{"formula": "CdZnMg2S4", "sg": "I-4, No. 82", "xc": "HSE06", "theoretical minimum direct band gap [eV]": 3.535}
{"formula": "AuSr2As", "sg": "Fm-3m, No. 225", "xc": "M06", "theoretical minimum direct band gap [eV]": 1.553}
{"formula": "Al2GaInSb4", "sg": "P-4m2, No. 115", "xc": "HSE06", "theoretical minimum direct band gap [eV]": 1.178}
{"formula": "BaRaCaTeO6", "sg": "F-43m", "xc": "DD-RSH-CAM", "theoretical minimum direct band gap [eV]": 6.696}
{"formula": "TeSe2", "sg": "C2, No. 5", "case": "+0.8% strain applied along the [010] axis", "xc": "HSE06+D3", "theoretical minimum direct band gap [eV]": 1.823}
{"formula": "Bi2Mn2Ba", "sg": "I4/mmm, No. 139", "observed": "ordered moment 3.83 μB (ThCr2Si2-type, single crystal, for Mn, 4 K, single-crystal neutron diffraction)", "xc": "HISS", "theoretical minimum direct band gap [eV]": 1.056, "largest atomic spin magnetic moment [μ_B]": 4.693}
{"formula": "2H-aluminum phosphide", "case": "pressurized to 1.5 GPa", "observed": "AlP (F-43m) at ambient pressure: smallest direct gap 3.62 eV (experimental value from Madelung's handbook)", "xc": "HSE06", "theoretical minimum direct band gap [eV]": 3.302}
{"formula": "lutetium orthovanadate", "sg": "Cmcm, No. 63", "observed": "LuVO4 (I41/amd): band gap 3.8 eV (single crystal)", "xc": "MVS", "theoretical minimum direct band gap [eV]": 3.719}
{"formula": "PbSiO4", "sg": "P222_1, No. 17", "xc": "SCAN", "theoretical minimum direct band gap [eV]": 1.941}
{"formula": "rubidium azide", "sg": "P4/mmm, No. 123", "xc": "DD-RSH-CAM", "theoretical minimum direct band gap [eV]": 7.375}
{"formula": "Sr2TaNbF14", "sg": "Pm", "case": "-1.5% biaxial strain in the (001) plane", "xc": "HSE06", "theoretical minimum direct band gap [eV]": 7.012}
{"formula": "RbClF", "sg": "I4/mmm, No. 139", "xc": "B1WC", "theoretical minimum direct band gap [eV]": 4.748}
{"formula": "GaBNP", "sg": "P3m1, No. 156", "case": "(0001) in-plane biaxial strain of -3.6%", "xc": "LAK", "theoretical minimum direct band gap [eV]": 1.024}
{"formula": "TlClBr2", "sg": "P1", "xc": "r2SCAN+D3(BJ)", "theoretical minimum direct band gap [eV]": 1.996}
{"formula": "GaPt2Zr2Sb", "sg": "I-42d, No. 122", "case": "+2.4% strain applied along the [110] axis", "xc": "HSE06", "theoretical minimum direct band gap [eV]": 1.281}
{"formula": "Al2In2AsSb3", "sg": "P-4m2, No. 115", "xc": "HSE06", "theoretical minimum direct band gap [eV]": 0.970, "mh* (harmonic average over directions) [m_0]": 0.142, "polycrystalline shear modulus in the Voigt-Reuss-Hill approximation [GPa]": 29.51, "E_Hill [GPa]": 74.72, "stiffness matrix element C11 [GPa]": 98.12, "stiffness matrix element C12 [GPa]": 22.01}
{"formula": "ordered Sc0.75Ga0.25N", "sg": "Pmmm, No. 47", "case": "(010) in-plane biaxial strain of +2.4%", "xc": "HLE17", "theoretical minimum direct band gap [eV]": 0.933}
{"formula": "3R-silver indium oxide", "observed": "smallest direct gap 3.0 eV (3-layer polytype, powder, diffuse reflectance)", "xc": "r2SCAN", "theoretical minimum direct band gap [eV]": 1.488}
{"formula": "K2GeBr4", "sg": "C2/m, No. 12", "case": "(001) in-plane biaxial strain of +0.5%", "xc": "B3PW91", "theoretical minimum direct band gap [eV]": 3.784}
{"formula": "InSc2Y3N6", "sg": "C2/m, No. 12", "xc": "HSE06", "theoretical minimum direct band gap [eV]": 1.702, "mh* (harmonic average over directions) [m_0]": 0.469, "polycrystalline shear modulus in the Voigt-Reuss-Hill approximation [GPa]": 123.8, "E_Hill [GPa]": 302.9, "polycrystalline Poisson's ratio ν (Hill average)": 0.224, "vL (polycrystal) [km/s]": 7.723}
{"formula": "Zr2Mg2SrO7", "sg": "Imm2, No. 44", "case": "lattice parameters set to SrMg2Ti2O7 values", "xc": "HSE06", "theoretical minimum direct band gap [eV]": 5.522}
{"formula": "AcSr2NaTe2Se2", "sg": "P2/m, No. 10", "xc": "MN15-L", "theoretical minimum direct band gap [eV]": 1.526}
{"formula": "PtHfS4", "sg": "P-3m1, No. 164", "case": "biaxially strained by +2% in the (0001) plane, cell otherwise fixed", "xc": "HSE06+D3", "theoretical minimum direct band gap [eV]": 2.142, "strain-induced change in total energy [meV per atom]": 10.38, "direction-averaged in-plane stress σip (positive for tension) [GPa]": 4.004}
{"formula": "LaHBr2", "sg": "R3m, No. 160", "xc": "HSE06+D3", "theoretical minimum direct band gap [eV]": 5.009}